DFT results

Calculations on ZnCd4Te5 (100) (Imm2) (9.2 Å thick film) with LDA yield an electron affinity χ of 3.96 eV.
Calculations on CuLiCl2 (11-20) (P3m1) (3.9 Å thick film) with PBEsol+D3(BJ) yield an electron affinity χ of 2.09 eV.
With PBEsol, we obtain for the (10-11) surface of GeSb2Te4 (R-3m) (3.7 Å film) a γ_surf of 0.44 J/m².
Calculations on NaC (110) (I41/acd) (11.8 Å thick film) with r²SCAN (remark: doubtful: it includes the strain energy of another functional's geometry) yield a γ_surf of 0.50 J/m².
Calculations on Al9Nb2Ti (100) (C2/m) (6.8 Å thick film) with r²SCAN+rVV10 (remark: doubtful: it includes the strain energy of another functional's geometry) yield a γ_surf of 2.01 J/m².
With RPBE, we obtain for the (010) surface of Sc2TiSiO7 (Cm) (8.8 Å film) (remark: doubtful: it includes the strain energy of another functional's geometry) a γ_surf of 1.06 J/m².
With LDA, we obtain for a (100) thin film of SrSi (≈9 Å thick, Sr → Zr substitution at the outermost Sr sites) an average nearest-neighbor distance of 2.684 Å, an out-of-plane distance between the outermost atoms of 6.895 Å and a distance from a substituted site to the nearest host atom in the film of 2.688 Å.
With PBE, we obtain for the (010) surface of Ga2AlAs2Sb (Cm) (6.3 Å film) an ionization potential (IP) of 4.97 eV.
Calculations on D03 W3Ta (110) (6.7 Å thick film) with EAM (force field) yield a γ_surf of 2.41 J/m².
Calculations on a 2D form of MoW3S7Te (Cm) (number of layers: 1) with PET-OMAD-S+D3(BJ) (machine-learned potential) yield an enthalpy of formation of -0.75 eV/atom.
With PBE, we obtain for rock-salt SrO (001) (Fm-3m) (10.4 Å thick film) an ionization potential (IP) of 3.55 eV.
As measured, Al4Co (γ) has a formation enthalpy of -161 kJ/mol. With optB88-vdW, we obtain for Al4Co (I4/m) (remark: doubtful: it includes the strain energy of another functional's geometry) an enthalpy of formation of -0.16 eV/atom.
Calculations on a neutral In-on-Al antisite in InB5Al2N8 (I-4m2) (32-atom cell, from the pure elements) with TPSS (remark: doubtful: it includes the strain energy of another functional's geometry) yield a defect formation energy of 5.36 eV.
With r²SCAN, we obtain for LaIrCd (P-62m) an enthalpy of formation of -0.58 eV/atom.
With PBE+D3, we obtain for Na6AsPS8 (P-4) (remark: doubtful: the cell and its end members may not have kept one structure) an enthalpy of mixing ΔH_mix from the P-421c end members Na3PS4 and Na3AsS4 of 0.780 meV per atom.
Experimentally, Se (P3221) has a band gap of 1.85 eV. With HSE06, we obtain for gray selenium (Se) a calculated largest energy gap near the Fermi level of 1.151 eV and a calculated energy gap between occupied and unoccupied states of 1.151 eV.
Calculations on NaRbS3 (Cmc21) with PBEsol yield an average electron effective mass of 0.56 m_e.
Calculations on hexagonal-diamond Ge (0001) (H-passivated thin film, t = 16.7 Å) with rSCAN yield an ionization potential (IP) of 4.44 eV.
With PBEsol, we obtain for Si6Sn3GeC2 (P3) a speed of sound (longitudinal, polycrystalline) of 6.245 km/s, a polycrystalline transverse sound velocity of 3.632 km/s and an elastic-constant Debye temperature T_D of 448.5 K.
With HSEsol, we obtain for a 2D form of MoWSe3Te (Pmn21) (number of layers: 2) (remark: doubtful) an electron affinity χ of 4.36 eV.
Calculations on CsCl-type NiBe (110) (5.5 Å thick film) with r²SCAN+rVV10 yield a γ_surf of 2.79 J/m².
With PBE, we obtain for a neutral vacant oxygen site (VO) (site 4 of 4) in TaAsO5 (Pnma) (supercell size: 28 atoms, reference: pure elements) (remark: doubtful) a defect formation energy of 1.99 eV.
As measured, the (001) surface of KCl (Fm-3m) has a surface energy of 0.11 J/m² (single crystal, (001) face, 298 K, in air, cleavage). Calculations on B1 KCl (001) (9.4 Å thick film) with PBEsol yield a γ_surf of 0.13 J/m².
When Ga5Pd (I4/mcm) is measured, a = 6.448, c = 10.003 Å (Ga5Pd type). Calculations on Ga5Pd (I4/mcm) with r²SCAN yield an a of 6.429 Å and a c lattice constant of 9.927 Å.
Experimentally, SiC (F-43m) has a band gap of 2.3 eV (3C, indirect). With HSE06, we obtain for zinc-blende SiC a calculated largest energy gap near the Fermi level of 2.227 eV and a calculated energy gap between occupied and unoccupied states of 2.227 eV.
Calculations on MgSr (Pm-3m) with PET-OMAD-S (machine-learned potential) yield a volume of 35.1 A^3/atom.
With LDA, we obtain for ZnCdTe2 (11-20) (P3m1) (8.8 Å thick film) (remark: doubtful: it includes the strain energy of another functional's geometry) a γ_surf of 0.33 J/m².
With PBEsol, we obtain for NbSi3C4 (P3m1) a volume of 11.2 A^3/atom.
Calculations on TiSe (010) (Pnma) (6.8 Å thick film) with PBEsol yield an average nearest-neighbor distance of 2.460 Å, a separation of the film's two opposite outermost atomic planes of 5.645 Å and a shortest nearest-neighbor distance of 2.414 Å.
Calculations on neutral antisite gallium on the indium sublattice (GaIn) in GaInP2 (P3m1) (supercell size: 36 atoms, reference: pure elements) with PET-OMat-S (machine-learned potential) yield a defect formation energy of -0.45 eV.
Calculations on the (11-20) surface of InBNP (P3m1) (6.8 Å film) with PW91 (remark: doubtful: it includes the strain energy of another functional's geometry) yield a γ_surf of 0.68 J/m².
With PBEsol+D3, we obtain for zinc-blende GaSb (F-43m) a volume of 28.5 A^3/atom.